Calculated properties

1. SnY2S4 (No. 12): HSE06 theoretical smallest direct gap 2.205 eV
2. TiSiC2 (No. 115), at 1.5 gigapascals: r2SCANh theoretical smallest direct gap 1.501 eV
3. SnMg6S8 (No. 225): HSE06 theoretical smallest direct gap 2.451 eV, hole mass (harmonic mean over directions) 0.775 m_e
4. TlSbF6 (No. 166): r2SCAN0 theoretical smallest direct gap 6.866 eV
5. CdZn3Ge2O8 (R-3m): LMBJ theoretical smallest direct gap 3.462 eV
6. SnBrI (No. 12), in the unit cell of PbBrI: vdW-DF theoretical smallest direct gap 2.072 eV
7. α-cristobalite GeO2, -1.5% (100) biaxial strain, out-of-plane dimension fixed: HSE06 theoretical smallest direct gap 5.462 eV [lab value: unstrained GeO2 (rutile, P42/mnm): band gap = 4.68 eV (10 K, optical absorption)]
8. Rb4Br2IClF4 (No. 38), in the unit cell of Cs4Br2IClF4: HSE06 theoretical smallest direct gap 3.627 eV